Simulation summary

tetragonal MnCo3Pt2Ni2 (space group P-4m2), external pressure of 8 GPa
functional: DFT-r2SCAN
atomic volume: 11.9 A^3/atom

rhombohedral In5NAs2Sb2 (space group R3m)
functional: MACE-MPA-0 (machine-learned potential)
atomic volume: 29.2 A^3/atom

monoclinic C12F8N4S2 (space group C2/m), external pressure of 1.5 GPa
functional: rVV10
atomic volume: 11.7 A^3/atom

tetragonal Co3GaAl2 (space group I4/mmm), 67% unlike-species pairs, I4/mmm ordering
functional: SevenNet-0 (machine-learned potential)
atomic volume: 11.7 A^3/atom

rhombohedral Pb3CdSe2Te2 (space group R-3m)
functional: GFN1-xTB (tight binding)
atomic volume: 27.7 A^3/atom

trigonal In2Al7 (space group P-31m)
functional: DFT-r2SCAN
atomic volume: 18.2 A^3/atom

monoclinic NiCu2 (space group C2/m), external pressure of 16 GPa
functional: DFT-r2SCAN
atomic volume: 10.3 A^3/atom

monoclinic Ga2Al4N3As3 (space group Cm), uniaxially strained by -1% along [010]
functional: PET-OMat-S (machine-learned potential)
atomic volume: 16.3 A^3/atom

hexagonal Zr3PdNiCuAl3 (space group P-6), (11-20) in-plane biaxial strain of -0.75%
functional: DFT-r2SCAN
atomic volume: 16.5 A^3/atom

tetragonal CoGaAl (space group P4_2/mmc)
functional: AM05
atomic volume: 14.4 A^3/atom

trigonal Nb5WC3N3 (space group P3m1), (10-10) in-plane biaxial strain of -1.5%
functional: DFT-PBEsol
atomic volume: 10.6 A^3/atom

Nb2MoO8 (space group Cmm2)
functional: DFT-PBEsol
atomic volume: 13.9 A^3/atom

Au5Zn3 (space group P4/mmm)
functional: PET-MAD-S 1.6 (machine-learned potential)
atomic volume: 16.2 A^3/atom

TeO2 (space group Ima2)
functional: PET-MAD-S 1.6 (machine-learned potential)
atomic volume: 16.7 A^3/atom
expt.: TeO2 (P41212): volume = 14.70 Å³/atom (diffraction)

orthorhombic Hf2TiO5 (space group Cmc2_1), external pressure of 6 GPa
functional: DFT-PBEsol
remark: doubtful: it relaxed to a cell whose proportions differ from the given one's by over 8%
atomic volume: 12.4 A^3/atom

tetragonal LaNiNb2O7Cl (space group P4/mmm)
functional: DFT-r2SCAN
atomic volume: 14.7 A^3/atom

Co7Ni (space group P-6m2)
functional: DFT-r2SCAN
atomic volume: 10.6 A^3/atom

trigonal Ir2TeSeF2 (space group P3m1), 50% unlike-species pairs, P3m1 ordering
functional: r2SCAN+rVV10
atomic volume: 17.5 A^3/atom

orthorhombic MgCrMn2B4 (space group Pmmm)
functional: HISS
atomic volume: 8.8 A^3/atom

tetragonal Ti2Ta5 (space group I4/mmm), (100) in-plane biaxial strain of -1.2%
functional: PET-OMAD-S (machine-learned potential)
atomic volume: 17.2 A^3/atom

cubic SnGeSe2 (space group Fd-3m)
functional: DFT-r2SCAN
atomic volume: 24.6 A^3/atom

rhombohedral Y3Pd2Al7 (space group R-3m), uniaxially strained by +1% along [0001]
functional: DFT-r2SCAN
atomic volume: 18.9 A^3/atom

Cu2HgAl2S5 (space group Cm), Cm order with 53% unlike pairs
functional: MACE-MPA-0 (machine-learned potential)
atomic volume: 20.7 A^3/atom

trigonal La3BiSe2 (space group P-3m1), external pressure of 0.5 GPa
functional: DFT-r2SCAN
atomic volume: 30.8 A^3/atom

CFN (space group I4mm)
functional: optB88-vdW
atomic volume: 15.6 A^3/atom

trigonal SiGe (space group P-3m1)
functional: PET-OMAD-S (machine-learned potential)
atomic volume: 21.2 A^3/atom

triclinic Ag2Ga2SSe3 (space group P1), 58% unlike-species pairs, P1 ordering
functional: PET-OMat-S (machine-learned potential)
atomic volume: 25.1 A^3/atom

HfTa2Zn3 (space group P4/mmm)
functional: PET-OMat-S (machine-learned potential)
atomic volume: 16.8 A^3/atom

tetragonal MgSc3Ni2 (space group P4/mmm)
functional: DFT-PBEsol
atomic volume: 17.9 A^3/atom

orthorhombic LiZnCl3 (space group Cmc2_1)
functional: r2SCAN+D3(BJ)
atomic volume: 21.2 A^3/atom

YSc3Pd8Cu4 (space group Immm), -1.5% uniaxial strain along [001]
functional: DFT-r2SCAN
atomic volume: 15.6 A^3/atom

cubic Sr2RuAlO6 (space group Fm-3m), (001) in-plane biaxial strain of +1%
functional: DFT-r2SCAN
remark: not the ground state
atomic volume: 11.6 A^3/atom